Computed values

rhombohedral NbS$_{4}$W (R3m), neutral Nb$_{W}$ defect (site 1 of 2), relative to the pure elements, supercell of 36 atoms by HSE06+D3(BJ) (remark: doubtful: it includes the strain energy of another functional's geometry) -> defect formation energy -1.0 eV
tetragonal AuFe$_{2}$Rh (I4/mmm) by DFT (PBEsol) -> density of electronic states g(E) within roughly 0.2 eV on either side of the Fermi level 0.683 states/eV per atom, average Fermi velocity 4.011 10⁵ m/s, DOS spin polarization near E$_{F}$ -38.20 %, max. atomic spin moment m$_{s}$ 2.836 Bohr magnetons
orthorhombic HfNb$_{2}$P (Cmcm), Zr$_{Hf}$ defect, sublattice concentration 1/6 by r2SCAN meta-GGA -> a-axis lattice constant 3.517 Å, lattice constant b 9.914 Å, lattice parameter c 8.017 Å, mean dopant–neighbour distance over the 15 closest atoms 3.144 Å, change in average atomic volume 0.270 %
covellite CuS (P6$_{3}$/mmc), P$_{S}$ defect (4-fold site), x_P = 5.56% by HSE12s -> density of electronic states g(E) within roughly 0.4 eV on either side of the Fermi level 0.237 states/eV per atom
Ta2O5 (Pbam) by r2SCAN meta-GGA -> cell volume per atom 17 Å³ per atom [experiment: Ta2O5 (Pmmm): volume 12.73 Å³/atom (diffraction)]
Ru3RhPt2 (P3m1) by DFT (PBEsol) -> density of electronic states g(E) within roughly 0.4 eV on either side of the Fermi level 1.061 states/eV per atom
tetragonal CoMoPt$_{14}$ (P4/mmm), neutral Co$_{Pt}$ defect (site 1 of 5), periodic cell with 32 atoms by r2SCAN meta-GGA -> average nearest-neighbor outward relaxation at the defect site -0.032 Å, largest displacement of a host atom 0.033 Å
rhombohedral AlAsIn$_{5}$P$_{5}$ (R3) by HSE06 hybrid DFT -> mass density 4.577 g/cm³, mean NN distance 2.480 Å, a-axis lattice constant 7.157 Å, lattice parameter c 20.39 Å, mean As–neighbor distance (4 nearest neighbors) 2.580 Å, mean P–neighbor distance (4 nearest neighbors) 2.529 Å
tetragonal CoIrSi$_{2}$Sr (I$\bar{4}$m2), Mn$_{Co}$ defect, sublattice concentration 1/5 by r2SCAN meta-GGA -> a-axis lattice constant 4.042 Å, lattice parameter c 10.65 Å, mean dopant–neighbour distance over the 4 closest atoms 2.463 Å, change in average atomic volume 0.755 %
tetragonal Al$_{4}$CoIrNi$_{2}$ (I4mm), neutral Al$_{Ir}$ defect, relative to the pure elements, supercell of 32 atoms by MACE-MPA-0 (machine-learned potential) -> defect formation energy 2.3 eV
tetragonal BW$_{2}$ (I4/mcm), Zr$_{W}$ defect, sublattice concentration 1/16 by optB88-vdW -> density of electronic states g(E) within roughly 0.4 eV on either side of the Fermi level 0.519 states/eV per atom
cubic CV$_{3}$Zr$_{3}$ (Fd$\bar{3}$m) by vdW-DF2 (remark: doubtful: it includes the strain energy of another functional's geometry) -> enthalpy of formation -0.2 eV per atom